First-principles data

Formula; Space group; System; Method; Result; observed
Ba2YNbO6; Fm-3m; -; PBEsol; "calculated widest gap near the Fermi level 2.882 eV; calculated gap between filled and empty levels 2.882 eV"; band gap = 3.8 eV (powder, diffuse reflectance)
L12 FeNi3; -; (111) surface, 6.0 Å film; PET-OMat-S (machine-learned potential); surface energy 2.11 J/m²; -
RhLi4H4; I4/m; N at the H position, 1 in 16; PBE; density of states within about 0.4 eV of the Fermi level 0.133 states/eV per atom; -
HfSSe; P3m1; -; r2SCAN; calculated band gap 0.86 eV; -